Computed values

With mBJ, we obtain for ZrHf3O8 [P-4m2] (at 12 GPa) a computed smallest direct gap of 5.372 eV.
Calculations on LiI [Fm-3m] (at 3 GPa) with GW (G₀W₀@LDA) yield a computed smallest direct gap of 6.391 eV. Experimentally, LiI (Fm-3m) at ambient pressure has a band gap of 5.9 eV.
With HSEsol, we obtain for Cu2CdSnO4 [C2/m] (+0.75% biaxial strain in the (001) plane) a computed smallest direct gap of 1.685 eV.
Calculations on Ta2O5 [Pmmn] (same cell size and shape as V2O5) with DFT-PBEsol yield a computed smallest direct gap of 2.564 eV. Measurements on unstrained Ta2O5 (Amm2) find a band gap of 4.0 eV (powder, diffuse reflectance).
Calculations on Pb2TiSnO6 [I4mm] (-1% uniaxial strain along [100]) with LAK yield a computed smallest direct gap of 3.365 eV.
With SCAN, we obtain for In2AlAsSb2 [I-4m2] a computed smallest direct gap of 0.265 eV.
With HSE06@PBE, we obtain for ordered Mg0.25Zn0.75O [Amm2] (uniaxially strained by -2.4% along [010], zero transverse strain) a computed smallest direct gap of 3.047 eV. Experiment gives Mg0.25Zn0.75O (alloy, wurtzite, P63mc) a band gap of 3.8 eV (film, 300 K, optical absorption).
With GW (G₀W₀@PBEsol), we obtain for O3-NaScO2 [R-3m] a computed smallest direct gap of 6.963 eV.
With DFT-HSE06, we obtain for WMoSeTe2S [P3m1] (+1.5% biaxial strain in the (0001) plane) a computed smallest direct gap of 1.081 eV.
With revPBE, we obtain for Sc2ZnSnO6 [P-6m2] (at 2 GPa) a computed smallest direct gap of 0.739 eV.
Calculations on LiLaO2 [P4/mmm] with PBE+D3(BJ) yield a computed smallest direct gap of 1.091 eV.
Calculations on ordered Sn0.4Ge0.6S0.4Te0.6 [Cm] with DFT-r2SCAN yield a computed smallest direct gap of 0.711 eV.